Calculated properties

RbPbNb3WO12 [R3m] was studied in G₀W₀@r²SCAN (with r²SCAN's spin-orbit coupling added), where its calculated Eg^dir (G0W0+SOC) equals 3.75 eV and its calculated offset of the smallest direct gap above the band gap in G0W0 with SOC equals 0.02 eV.
SrAlSiN3 [Cc] was studied in r²SCAN+rVV10, where its V/N equals 12.2 Å^3/atom.
A (213)-oriented surface of ScMgAl2 [I4/mmm] was studied in r²SCAN+rVV10, where its E_surf equals 1.32 J/m2.
Mg2AlO2(BO3) [Pbam] was studied in DFT (r2SCAN), where its ΔHf equals -3.02 eV/atom.
Cu12Al17 [I-43m] was studied in DFT (r2SCAN), where its vF (rms) equals 7.16 10⁵ m/s, its Drude plasma frequency for E ∥ a equals 5.46 eV, its ωp,b equals 5.46 eV and its c-axis plasma frequency equals 5.46 eV.
A (110)-oriented surface of NbO-type tungsten mononitride was studied in DFT (r2SCAN), where its WF equals 3.87 eV. Experimentally, WN (phase not stated) has a work function of 5 eV (capacitor top electrode material).
Within r²SCAN+rVV10, the (230) surface of Sc2BiTe [Pbcm] is found to have an E_surf of 1.00 J/m2.
RuP [P-1] was studied in DFT (r2SCAN), where its magnetic moment per atom equals 0.00 Bohr magnetons per atom.
Within r²SCAN's bands fitted to HSE06's (with spin-orbit coupling), ordered InSe0.75S0.25 [P63mc] is found to have an Eg of the adopted band structure in HSE06 with spin-orbit interaction of 1.25 eV.
Within DFT (r2SCAN), Hf4Ti2RhIr5Bi2Sb4 [P21/m] is found to have a D_calc of 12.93 g/cc, a decomposition energy ΔEd (compound minus competing phases) of 386 meV/atom, an E_coh per atom of 5.56 eV/atom and a total density of states (TDOS) at EF of 0.27 per eV per atom.
MoOsB4 [Pmma] was studied in DFT (r2SCAN), where its D_calc equals 9.95 g/cc, its decomposition energy ΔEd (compound minus competing phases) equals -40 meV/atom, its E_coh per atom equals 6.80 eV/atom and its total density of states (TDOS) at EF equals 0.17 per eV per atom.
Within DFT (r2SCAN), ScZr2B2N2 [R-3m] is found to have a ΔHf of -1.63 eV/atom.
Pd2Cu3 [C2/m] was studied in DFT (r2SCAN), where its minimum over directions of the r2SCAN phonon-limited resistivity ρ at 300 K equals 2.17 micro-ohm cm.
TiBeSi [Imma] was studied in DFT (r2SCAN), where its magnetic moment per atom equals 0.00 Bohr magnetons per atom.
SmNiZn2 [Cmcm] was studied in DFT (r2SCAN), where its r2SCAN plasma frequency equals 4.01 eV, its r2SCAN square-wire resistivity ρ (w = 8 nm, T = 300 K) equals 32.0 micro-ohm cm, its ρph(77 K) from Ziman's formula with r2SCAN equals 5.77 micro-ohm cm, its Drude momentum relaxation time at T = 300 K calculated with r²SCAN equals 10.1 fs, its phonon-limited (1/ρ)(dρ/dT) at T = 300 K from r2SCAN equals 0.349 % per K and its ratio of the largest to the smallest principal resistivity equals 2.74.
Sc2B2N [R-3m] was studied in phonons alone in r²SCAN, at 300 K, where its r2SCAN electron mean free path at 300 K equals 11.2 nm.
AlSbTe [Pnma] was studied in rev-vdW-DF2, where its D_calc equals 4.86 g/cc and its decomposition energy ΔEd (compound minus competing phases) equals 19 meV/atom.
Within r²SCAN+rVV10, potassium auride (KAu) [Fm-3m] is found to have an electron effective mass in the lightest direction of 0.32 m₀, an effective electron mass mn* in the direction of largest mass of 0.32 m₀, a CB to CB+1 separation ΔE at the CBM k-point of 3.57 eV, a minimum interband spacing to the next-higher band over near-edge electron states of 3.27 eV, an absolute CBM offset between spin channels of 0.00 eV and a smallest principal effective mass of holes of 1.98 m₀.
orthorhombic silicon diarsenide was studied in hybrid DFT (HSE06), where its calculated Eg equals 1.50 eV.
BaCu2O4 [Fmmm] was studied in r²SCAN+U, where its ΔHf equals -1.42 eV/atom.
Within DFT (r2SCAN), L12 Mg3In is found to have a bulk modulus K of 45 GPa.
C2H4B7N7 [Pm] was studied in hybrid DFT (HSE06), where its calculated Eg equals 5.67 eV.
BaZrCl6 [R-3] was studied in DFT (r2SCAN), where its ε_elec from r2SCAN equals 3.14.
cubic perovskite SrTaO3 [Pm-3m] was studied in DFT (r2SCAN), where its reflectance difference between polarizations at 633 nm equals 0 points.
monocalcium aluminate (CaAl2O4) [P21/m] was studied in hybrid DFT (HSE06), where its calculated Eg equals 6.44 eV.
rock-salt cobalt(II) oxide was studied in r²SCAN+U, where its V/N equals 9.7 Å^3/atom. In the lab, it shows a volume of 9.68 Å³/atom (diffraction).
Within r²SCAN+U, Ca2V5O14 [P1] is found to have a D_calc of 3.01 g/cc and a decomposition energy ΔEd (compound minus competing phases) of 51 meV/atom.
Gd2Y2O4TeCl2 [I4/mmm] was studied in hybrid DFT (HSE06), where its calculated Eg equals 2.05 eV.
Within hybrid DFT (HSE06), In4Ta4O3(CN2)F16 [I4mm] (spin-paired calculation) is found to have a calculated Eg (direct) of 4.11 eV and a D_calc of 4.05 g/cc.
Within DFT (r2SCAN), lithium nitrate (LiNO3) [R-3c] is found to have a magnetic moment per atom of 0.00 Bohr magnetons per atom.
BaMg4SnBi2 [R-3m] was studied in hybrid DFT (HSE06), where its calculated Eg equals 0.72 eV.
Within a learned potential, Reuss's bound at 300 K, on a structure that the potential relaxed and DFT didn't, MgNi2Sn [Fm-3m] is found to have a MLIP-predicted bulk modulus (Reuss average) at 300 K of 115.8 GPa.